Calculated properties

| formula | symmetry | case | theory | remark | result | expt. |
|---|---|---|---|---|---|---|
| TaMoS2Se2 | Pm | - | PBE+D3(BJ) | - | calculated energy gap 0.0 eV | - |
| rock salt zirconium(III) nitride (001) surface | - | 6.9 Å thick film | PET-OMAD-S (machine-learned potential) | - | surface energy σ 1.4 J/m^2 | - |
| CsGeBr2Cl (010) surface | #8 | 16.0 Å thick film | PBE | - | EA 3.4 eV | - |
| tetragonal BaTiO3 | P4mm | - | r2SCAN | - | cell volume per atom 13 Å³/atom | volume 12.85 Å³/atom (diffraction) |
| TiWC2 | #166 | neutral vacancy on the W sublattice (V(W)), 28-atom host supercell, chemical potentials taken from the elemental phases | LDA | doubtful: it includes the strain energy of another functional's geometry | ΔEf 4.1 eV | - |
| zinc aluminum selenide (ZnAl2Se4) | #5 | - | mBJ | doubtful | hole conductivity effective mass (directional harmonic mean) 0.664 mₑ | - |
| CdSnI3Br | Cm | sheet, 1 layer | PBE0@PBE | doubtful | EA 3.3 eV | - |
| YMn2GeC | Cmcm | (100) surface, 5.6 Å film | PBEsol | doubtful | highest spin magnetic moment among all atomic sites 1.995 μB | - |
| Pd6GeSi2 | P31m | Au substituting for Pd (11-fold site), 1 in 18 | TPSS | doubtful: it includes the strain energy of another functional's geometry | substitution energy 0.8 eV | - |
| SrWO4 | I41/amd | V substituting for W, 25% V | PBE | - | cell length a 7.758 Å; lattice constant c 6.872 Å; doped-site bond distance d_avg, averaged over the 4 nearest neighbours 1.722 Å; relative change in mean atomic volume -1.109 % | - |
| body-centered cubic elemental tantalum | - | - | vdW-DF-cx | - | cell volume per atom 18 Å³/atom | volume 18.01 Å³/atom (diffraction) |
| WTaSSe3 | #6 | Se-site As (As(Se)) (site 5 of 6), 16.7% As-doped | PBE+D3(BJ) | - | electronic density of states near the Fermi level (within about 0.4 eV) 0.391 states/eV per atom | - |
| zinc blende mercury(II) telluride (110) surface | - | 11.5 Å thick film | PBEsol | - | EA 4.4 eV | HgTe (F-43m): electron affinity 5.5 eV |
| AlInPAs | #31 | - | PBEsol | - | cell volume per atom 24 Å³/atom | - |
| Sn2RbKO3 | #166 | - | revPBE | - | conduction-band effective mass 0.34 mₑ | - |
| TaNbC2 | P4/mmm | Ti substituting for Ta, 25% Ti | revPBE | - | electronic density of states near the Fermi level (within about 0.4 eV) 0.345 states/eV per atom | - |
| TaZr2HfS8 | - | neutral vacancy on the Zr sublattice (V(Zr)) (site 1 of 2) in a sheet, 24-site supercell | PBE | - | WF 6.6 eV | - |
| AlCr3O4Cl4 | #38 | isolated sheet, 2 layers thick | r2SCAN | doubtful | EA 4.7 eV | - |
| AuAgLi7N3 | #160 | - | HSE06 | - | calculated energy gap 1.3 eV | - |
| zinc blende ZnS (110) surface | #216 | 15.4 Å thick film | r2SCAN | - | calculated minimum vertical band gap 2.861 eV | bulk ZnS (zinc blende, F-43m): band gap 3.7 eV |
| Mn2AlSb | P21 | (001) surface, 4.9 Å film | revPBE | - | net magnetic moment μ 1.6 μ_B/atom | - |
| hexagonal SnNi3 | - | - | PBE | - | electronic density of states near the Fermi level (within about 0.4 eV) 0.761 states/eV per atom | - |
| Sn9Si | #8 | neutral vacancy on the Sn sublattice (V(Sn)) (site 7 of 9), 30-site supercell | PBEsol | - | electronic density of states near the Fermi level (within about 0.4 eV) 0.306 states/eV per atom | - |
| Mo2TaZrSi8 | #21 | - | r2SCAN | - | E_f -0.4 eV/atom | - |
| Ta2NbC3 | P-3m1 | neutral Nb vacancy, 24-atom cell, from the pure elements | r2SCAN | - | ΔEf 4.2 eV | - |
| Sc3AlInN5 | Cmcm | - | r2SCAN | - | average distance from Al to its 6 nearest neighbors 2.174 Å | - |
| Zn2CuNi | #47 | - | r2SCAN | - | calculated energy gap 0.0 eV | - |
| V | - | (110) film, about 11 Å thick, with W for the outermost V | PBEsol | - | electronic density of states near the Fermi level (within about 0.2 eV) 1.010 states/eV per atom | - |
| SiGe | #164 | neutral Cu at an interstitial site (Cu(i)), Si-rich environment, 36 atoms per supercell | LDA | doubtful: it includes the strain energy of another functional's geometry | ΔEf 1.1 eV | - |
| silicon ditelluride (SiTe2) | #122 | - | PBEsol | doubtful: it relaxed to a cell whose proportions differ from the given one's by over 8% | largest normal-mode wavenumber at the simulation cell's Brillouin-zone center 368.6 cm-1 | - |
| In4GaAlN6 | P3m1 | neutral N vacancy (site 4 of 6), 36-atom cell, from the pure elements | WC | doubtful: it includes the strain energy of another functional's geometry | ΔEf 2.0 eV | - |
| zircon-type lanthanum orthovanadate | - | vanadium-site Sn (Sn(V)), site fraction 1/6 | LDA | doubtful: it includes the strain energy of another functional's geometry | substitution energy 6.9 eV | - |